## NbWSe2S2 in P3m1, No. 156, neutral missing Nb atom, 24-atom host supercell
GGA-PBE results
D(E) averaged from about 0.4 eV below to about 0.4 eV above EF: 0.256 states/eV per atom

## Sn2GeSiO8 in Cmm2, No. 35, neutral Li in an interstitial position, 24-atom host supercell
DFT-LDA results
theoretical max. energy gap near EF: 1.349 eV
theoretical gap between the highest occupied and lowest unoccupied levels: 0.000 eV

## NiClI in R3m, No. 160
optB88-vdW results
V/N: 24.7 Å^3/atom

## Pt5NiGe3Si in Amm2, No. 38
r²SCAN results
V/N: 15.4 Å^3/atom

## InGaAlBSb4 in Cm, No. 8, Ge substituting for Ga, substitution level 1/4
r²SCAN results
energy of substitution: 0.93 eV

## ordered PbS0.5Se0.5(100) in P4/nmm, No. 129, 8.6 Å thick
r²SCAN results
theoretical minimum direct energy gap: 1.481 eV
experimental value: bulk PbS0.5Se0.5 (alloy, Fm-3m): band gap 0.33 eV (300 K)

## CsCl-type CoTi(110), 12.7 Å thick
vdW-DF2 results
theoretical band gap: 0.00 eV
experimental value: bulk CoTi (Pm-3m): band gap 0 eV (a metal, no gap)

## BaB6 in R-3m, neutral B vacancy, under +3% of biaxial strain in the (111) plane, 28-atom cell
LAK results
theoretical gap between the highest occupied and lowest unoccupied levels: 0.000 eV

## ordered Sn1.5Ge0.5C in P3m1, No. 156
r²SCAN results
D(E) averaged from about 0.2 eV below to about 0.2 eV above EF: 0.127 states/eV per atom

## TiVO4 in Cmmm, No. 65
GGA-PBEsol results
unit-cell edge length a: 6.441 Å
lattice parameter b: 6.502 Å
c-axis length: 2.877 Å
ρ_calc: 4.488 g/cm³
average nearest-neighbor distance ⟨dNN⟩: 1.920 Å
avg. distance from Ti to its 6 NNs: 1.951 Å

## MgCdTiSnO6 in R3, No. 146
GGA-PBEsol results
ΔHf: -2.22 eV atom⁻¹

## 2H-TaS2, isolated sheet, 3 ML
PBE+D3(BJ) results
energy of cleavage: 0.59 J/m²

## NaTaO3 in R-3, No. 148
r²SCAN results
static dielectric constant κ: 11.9
experimental value: NaTaO3 (Pnma): static permittivity 113.8 (polycrystal, microwave measurement at 3.52 GHz)

## Al5PAs3Sb(010) in Imm2, No. 44, 8.2 Å thick
GGA-PBE results
E_vac − E_CBM: 4.20 eV

## wurtzite ZnSe, neutral missing Se atom, 36-atom supercell, Se-rich conditions
PBE+D3 results
remark: doubtful: it includes the strain energy of another functional's geometry
formation energy E_f: 3.77 eV

## TaTi3C4 in C2/m, No. 12
GGA-PBEsol results
unit-cell edge length a: 5.317 Å
lattice parameter b: 3.072 Å
c-axis length: 10.13 Å
ρ_calc: 7.595 g/cm³
average nearest-neighbor distance ⟨dNN⟩: 2.159 Å
avg. distance from Ta to its 6 NNs: 2.188 Å